compound, symmetry, method, mean atomic volume [Å³/atom], measured
NiCoSe2, P-3m1, r2SCAN meta-GGA, 16.6, -
InSbSe3, "Pnma, No. 62", r²SCAN+rVV10, 27.1, -
Ca3B2O4F4, "C2, No. 5", r²SCAN+rVV10, 12.1, -
(C3N3Cl3)(CCl4), "P3, No. 143", r²SCAN+D4, 28.3, -
Ba2Cd3Al, "Pmc21, No. 26", r²SCAN+rVV10, 30.2, -
trigonal yttrium oxide fluoride, -, r²SCANh, 13.0, volume = 13.10 Å³/atom (diffraction)
ilmenite sodium metaantimonate, -, r2SCAN meta-GGA, 13.0, volume = 12.92 Å³/atom (diffraction)
LaInTe2, "I41md, No. 109", HSE06 hybrid DFT, 31.2, -
TiBAsO6, C2, HSE06 hybrid DFT, 11.1, -
GeIBr2, "C2/m, No. 12", rev-vdW-DF2, 38.0, -
CsKSrWO5, "P4/nmm, No. 129", r2SCAN meta-GGA, 17.5, -
MgC2 (magnesium dicarbide), "P42/mnm, No. 136", DFT (PBE), 12.9, -